Calculated properties

At the r2SCAN level, tetragonal NbTi3C2N2 (space group P4mm) shows a density of states within about 0.2 eV of the Fermi level of 0.373 states/eV per atom.
According to HSE06+D3, monoclinic C2HgN2S2 (space group C2/m) (under an applied pressure of 1 GPa) (remark: without LO-TO splitting) has a highest zone-center phonon of 2233 cm-1. Experiment gives C2HgN2S2 (C2/m) at ambient pressure a highest zone-centre phonon of 2112 cm⁻¹ (Raman spectroscopy).
At the r2SCAN level, rhombohedral AgBa2O2F (space group R-3m) (remark: without LO-TO splitting) shows a highest zone-center phonon of 537 cm-1.
At the r2SCAN level, As2O3 (space group P-421c) shows a computed smallest direct gap of 3.528 eV. In experiments on As2O3 (monoclinic, P21/c), the band gap is 4.0 eV.